Computed values

Crystal  Symmetry  Case  Theory  Remark  Result  measured
Sn2HfS4Se2  -  neutral Sn vacancy (V_{Sn}) (next to 3 S and 3 Se) in a sheet, 27 atoms/cell  HSE  -  calculated largest energy gap near the Fermi level 1.259 eV; calculated HOMO-LUMO energy gap ΔEHL 1.259 eV  -
monoclinic TiPbBa2O6  Cm, No. 8  neutral Ba vacancy (V_{Ba}), 30 atoms/cell  RPBE  doubtful  calculated largest energy gap near the Fermi level 0.669 eV  -
willemite-II Si3N4  I-43d  -  PBEsol0  -  calculated largest energy gap near the Fermi level 6.066 eV; calculated HOMO-LUMO energy gap ΔEHL 6.066 eV  Si3N4 (amorphous): band gap 5.0 eV (298 K)
rhombohedral NiS2O8  R3, No. 146  Cl substitutional on O (Cl_{O}) (site 4 of 8), on 1 of 24 sublattice sites  PBEsol+U  -  calculated largest energy gap near the Fermi level 1.438 eV; calculated HOMO-LUMO energy gap ΔEHL 0.030 eV  -
wurtzite AlN  P63mc  neutral Al interstitial, under +1% of biaxial strain in the (0001) plane, 36-atom cell  AM05  -  calculated largest energy gap near the Fermi level 1.926 eV; calculated HOMO-LUMO energy gap ΔEHL 0.000 eV  undoped AlN (hexagonal, P63mc): band gap 6.28 eV (0 K)
monoclinic Sn4Pb2Se3Te3  P2/m, No. 10  Ga substitutional on Pb (Ga_{Pb}) (next to 2 Se and 4 Te), on 1 of 4 sublattice sites  GGA-PBE  -  calculated largest energy gap near the Fermi level 0.202 eV; calculated HOMO-LUMO energy gap ΔEHL 0.000 eV  -
demicheleite-(Cl) (BiSCl)  -  -  PBE0  -  calculated largest energy gap near the Fermi level 3.166 eV; calculated HOMO-LUMO energy gap ΔEHL 3.166 eV  band gap 1.9 eV (powder)
La2YAlO6  R-3  N substituting for O, 16.7% N  PBE0@PBE  -  calculated largest energy gap near the Fermi level 3.119 eV; calculated HOMO-LUMO energy gap ΔEHL 2.078 eV; net spin magnetisation per cell 1 Bohr magnetons; largest on-site spin moment 0.269 Bohr magnetons  -
SnSi11  R3  -  HSE03  -  calculated largest energy gap near the Fermi level 0.736 eV; calculated HOMO-LUMO energy gap ΔEHL 0.736 eV  -
tetragonal HgCdSe2  P-4m2, No. 115  Sb substitutional on Hg (Sb_{Hg}), +0.5% (001) epitaxial strain, dopant fraction 1/8  GGA-PBE  -  calculated largest energy gap near the Fermi level 0.421 eV; calculated HOMO-LUMO energy gap ΔEHL 0.000 eV  -
Al2S3  R-3c  -  HSE06@PBE  -  calculated largest energy gap near the Fermi level 3.413 eV; calculated HOMO-LUMO energy gap ΔEHL 3.413 eV  Al2S3 (P61): band gap 4.1 eV
HfZrO4  P-4m2  neutral O vacancy (next to 2 Hf), 24-atom cell  HSE03  -  calculated largest energy gap near the Fermi level 3.283 eV; calculated HOMO-LUMO energy gap ΔEHL 1.923 eV  -